First-principles data

Task: estimate the PBE result for hexagonal ZnCdGe [P-6m2] (under 8 GPa).
Answer: a-axis lattice constant 4.618 Å, lattice constant c 8.565 Å, density ρ 7.885 g/cc, mean nearest-neighbour distance 2.728 Å and mean first-shell distance ⟨R⟩ for the Ge site 2.855 Å

Q: What does PBEsol give for rhombohedral ordered PbSe0.4Te0.6 [R-3m]?
A: The calculated minimum direct energy gap is 0.455 eV.

Q: What does PET-OMat-S (machine-learned potential) give for 4H-SiC [P63mc] (-2.4% uniaxial strain along [0001], other dimensions held)?
A: The energy relative to the unstrained structure is 10.55 meV atom⁻¹ and the tension-positive uniaxial stress is -13.58 GPa.

Q: What does RPBE give for rutile SnO2 [P42/mnm] (+1.5% biaxial strain parallel to (001))?
A: The mean atomic volume is 13.1 Å³/atom.
Measurements on unstrained SnO2 (P42/mnm) find a volume of 11.91 Å³/atom (diffraction).